Calculated properties

We ran r2SCAN+rVV10 on GaBi2SbTe6 [P1] and found that its atomic volume is 33.6 Å^3/atom.
When TiSn3SSe7 [P3m1] is calculated with LDA, the atomic volume is 23.2 Å^3/atom.
When Ni6PdCo2 [C2/m] is calculated with r2SCAN, the atomic volume is 11.1 Å^3/atom.
We ran PBEsol on Sn2In2Cu5 [P-3m1] (at 0.5 GPa) and found that its atomic volume is 18.4 Å^3/atom.
We ran EAM (force field) on Ni2Pd6Fe [Fmmm] (+1.2% biaxial strain in the (001) plane) and found that its atomic volume is 13.8 Å^3/atom.
When antiperovskite SnBa3O [Pm-3m] (+3.6% biaxial strain in the (110) plane) is calculated with PBE0-1/3, the atomic volume is 34.5 Å^3/atom. Experimentally, unstrained SnBa3O (Pm-3m) has a volume of 32.34 Å³/atom (diffraction).
We ran PBEsol on Al3In2P5 [R3m] (+1.5% biaxial strain in the (10-10) plane) and found that its atomic volume is 22.8 Å^3/atom.
We ran rVV10 on SnWS2Se2 [P-3m1] and found that its atomic volume is 22.5 Å^3/atom.
We ran PET-MAD-S 1.6 (machine-learned potential) on PbSi2 [P3m1] and found that its atomic volume is 26.7 Å^3/atom.
When Sn2Ca4S3O5 [Pm] (-0.5% biaxial strain in the (001) plane) is calculated with PET-OMat-S+D3(BJ) (machine-learned potential), the atomic volume is 17.2 Å^3/atom.
We ran GAM on Co2NiGa [P4/mmm] and found that its atomic volume is 11.7 Å^3/atom.
We ran PET-OMat-S (machine-learned potential) on W2S3 [P21/m] (+1% biaxial strain in the (001) plane) and found that its atomic volume is 16.8 Å^3/atom.
When Al8Mn4U [I4/mmm] is calculated with PBEsol (remark: doubtful), the atomic volume is 14.7 Å^3/atom. Measurements on Al8Mn4U (I4/mmm) find a volume of 15.17 Å³/atom (diffraction).
When CdAu4Ca5 [P4/mmm] is calculated with r2SCAN, the atomic volume is 24.3 Å^3/atom.
We ran MACE-MPA-0 (machine-learned potential) on CuAu3 [P63/mmc] and found that its atomic volume is 16.8 Å^3/atom. Measurements on CuAu3 (Pm-3m) find a volume of 17.07 Å³/atom (diffraction).
When AlAgIrNb [P42/mmc] is calculated with OFR2, the atomic volume is 15.7 Å^3/atom.